Calculated properties

PBE+U gives Ca3Fe2Si3O12 (space group Ia-3d) (remark: in its own antiferromagnetic order) a magnetic moment of 0.00 μB/atom.
As measured, EuTiO3 (perovskite, slightly tetragonal at low temperature, I4/mcm) has a saturation moment per atom of 1.346 μB (powder, SQUID magnetometry). PBE+D3 predicts that cubic perovskite europium titanium oxide (remark: in its own antiferromagnetic order) has a magnetic moment of 0.00 μB/atom.
BEEF-vdW gives monoclinic copper difluoride (space group P2$_{1}$/c, #14) (remark: in its own antiferromagnetic order) a magnetic moment of 0.00 μB/atom.
rVV10 gives Tl-2212 (TBCCO-2212) a magnetic moment of 0.00 μB/atom.
AM05 gives copper(I) chromite (space group R$\bar{3}$m, #166) (remark: in its own antiferromagnetic order) a magnetic moment of 0.00 μB/atom.
r2SCAN+U predicts that LaNiO2 (space group P4/mmm) (remark: in its own antiferromagnetic order) has a magnetic moment of 0.00 μB/atom.
Experimentally, YbFeO3 (Pnma) has a saturation moment per atom of 0.009 μB (orthoferrite, in a saturating field, weak ferromagnetic moment of canted antiferromagnet). DFT-LDA gives orthorhombic YbFO a magnetic moment of 0.40 μB/atom.
RPBE gives polydymite (trinickel tetrasulfide) a magnetic moment of 0.00 μB/atom.